Simulation summary

Q: What does MACE-MPA-0 (machine-learned potential) give for the (0001) surface of InCu3O2 (R-3m) (13.0 Å film)?
A: The surface energy is 0.1 J/m2.

Q: What does DFT-PBEsol give for a (010)-oriented film of TiRuO4 (film thickness ca. 13 Å, Miller indices {110} in the underlying tetragonal lattice, S substitution at the outermost O positions)?
A: The density of states within about 0.2 eV of the Fermi level is 0.569 states/eV per atom, the spin polarisation near the Fermi level is 10.45 % and the largest spin moment on one atom is 0.328 μB.

Task: estimate the DFT (r2SCAN) result for Rb3Cr2Cl9 (P63/mmc).
Answer: lattice constant a 7.023 Å and lattice constant c 17.79 Å
Measurements on it find a = 6.988, c = 17.633 Å (single crystal, 296 K, single-crystal X-ray diffraction).

Task: estimate the DFT-PBEsol result for Ni substituting for Au in LaAuO2 (R-3m) (25% Ni).
Answer: lattice constant a 3.861 Å, lattice constant c 17.34 Å, mean distance from the doped site to its 2 nearest neighbours 1.785 Å and change in volume per atom -1.769 %

Q: What does PET-OMat-S (machine-learned potential) give for substitutional As on the S site (As_S) in ordered CdSe0.75S0.25 (P-43m) (1 of 4 replaced)?
A: The substitution energy is 1.8 eV.

Q: What does r2SCAN+rVV10 give for a (11-20)-oriented InGa2AlSb4 surface (R3m) (film thickness 11.0 Å)?
A: The ionization potential is 4.8 eV.

Q: What does DFT-PBE give for a (010)-oriented MgScGe2 surface (Amm2) (film thickness 6.1 Å) (remark: doubtful: it includes the strain energy of another functional's geometry)?
A: The surface energy is 1.1 J/m2.

Task: estimate the optB88-vdW result for Ta substituting for Ti in TiSiO4 (C2) (1 in 6) (remark: doubtful: it includes the strain energy of another functional's geometry).
Answer: substitution energy 2.2 eV

Task: estimate the SevenNet-l3i5 (machine-learned potential) result for HgZn7Se4S4 (Pm).
Answer: volume 23 Å³/atom

Task: estimate the DFT-PBEsol result for the (001) surface of CsBaI3 (Pnma) (10.1 Å film).
Answer: surface energy 0.1 J/m2

Q: What does DFT-PBEsol give for a (010)-oriented cadmium tetraphosphide surface (P21/c) (film thickness 10.2 Å) (remark: doubtful: the cells may differ in a second way, such as a distortion that only some of them made, so their differences needn't come from the stated change)?
A: The ionization potential is 4.6 eV.

Q: What does revPBE give for an atomically thin sheet of platinum disulphide?
A: The electron affinity is 4.5 eV.

Task: estimate the DFT-PBE result for the (110) surface of Mn3Si (Fm-3m) (8.0 Å film).
Answer: surface energy 2.7 J/m2

Task: estimate the DFT-PBEsol result for a (010)-oriented InGaS3 surface (Cm) (film thickness 3.8 Å) (remark: doubtful: it includes the strain energy of another functional's geometry).
Answer: surface energy 0.3 J/m2

Q: What does DFT (LDA) give for an atomically thin sheet of alpha-tin(II) oxide (1L)?
A: The electron affinity is 2.5 eV.
In the lab, SnO (P4/nmm) shows an electron affinity of 3.8 eV (printed film about 4 nm thick, UPS).

Q: What does rigid-ion Morse (force field) give for a (010)-oriented ordered Ge0.5Si0.5O2 surface (Cmmm) (film thickness 9.2 Å)?
A: The surface energy is 2.0 J/m2.

Q: What does DFT (LDA) give for AlGaPAs (Pm)?
A: The energy of mixing from Al2PAs and Ga2PAs in the Pmn21 structure is 3.422 meV/atom.

Q: What does hybrid DFT (HSE06) give for a (100)-oriented ordered SnSe0.5Te0.5 surface (C2/m) (film thickness 14.2 Å) (remark: doubtful: the gap is so narrow that the bands may be crossed or inverted)?
A: The calculated smallest direct gap is 0.048 eV.

Task: estimate the DFT-PBE result for a neutral Si vacancy (V_Si) in CoNi3Si8 (Pm-3m) (24-atom cell, μi = μi(pure element)) (remark: doubtful: it includes the strain energy of another functional's geometry).
Answer: formation energy 1.3 eV

Q: What does DFT-PBE give for HfZrTi2S8 (P1)?
A: The mean distance from Zr to its 7 nearest neighbours is 2.620 Å.

Q: What does DFT-PBEsol give for Li2RuSb2 (Cmcm)?
A: The volume is 21 Å³/atom.

Q: What does DFT-PBEsol give for Zn2SnGeN4 (Pc)?
A: The calculated band gap is 0.8 eV.

Task: estimate the BLYP result for GeSiN2O (Cc) (remark: doubtful: it includes the strain energy of another functional's geometry).
Answer: formation energy -1.0 eV/atom

Q: What does DFT-PBE give for YSc2F9 (P-3m1)?
A: The formation energy is -4.0 eV/atom.

Task: estimate the DFT-PBE result for neutral interstitial O (O_i) in lanthanum aluminium oxide (I4/mcm) (40-atom cell, μi = μi(pure element)).
Answer: formation energy 2.4 eV

Q: What does hybrid DFT (HSE06) give for substitutional Mg on the Sc site (Mg_Sc) in ScGaAl2N4 (Pm) (biaxially strained by +3% in the (010) plane ({11-20} in parent hexagonal indices), 1 out of 4 replaced)?
A: The calculated widest gap near the Fermi level is 2.999 eV, the calculated gap between filled and empty levels is 0.889 eV, the net spin moment of the cell is 1 μB and the largest spin moment on one atom is 0.335 μB.

Q: What does DFT-PBE give for substitutional Si on the Sb site (Si_Sb) (next to 1 Ga and 3 In) in InGa3AlSb5 (Cm) (1 of 15 replaced)?
A: The lattice constant a is 7.682 Å, the lattice constant b is 4.441 Å, the lattice constant c is 18.22 Å, the mean distance from the doped site to its 4 nearest neighbours is 2.540 Å and the change in volume per atom is -2.115 %.

Q: What does DFT-PBE give for B2PN (P4/mmm)?
A: The volume is 8 Å³/atom.

Q: What does DFT-PBEsol give for a (311)-oriented α-germanium surface (H-terminated 7.0 Å slab)?
A: The ionization potential is 4.8 eV.

Q: What does MACE-MPA-0 (machine-learned potential) give for ordered Si0.25Ge0.75C (Pm-3m) (remark: doubtful: the cell and its end members may not have kept one structure)?
A: The energy of mixing from GeC and SiC in the Fm-3m structure is 35.89 meV/atom.

Q: What does HSE06@PBE give for the (100) surface of GeSnO4 (Cmmm) (13.1 Å film)?
A: The calculated smallest direct gap is 2.132 eV.

Q: What does DFT-PBE give for the (110) facet of titanium(IV) oxide (anatase) (film thickness 4.0 Å)?
A: The mean distance to the nearest neighbour is 1.838 Å, the distance between the film's outermost nuclei is 2.825 Å and the shortest distance between two atoms is 1.797 Å.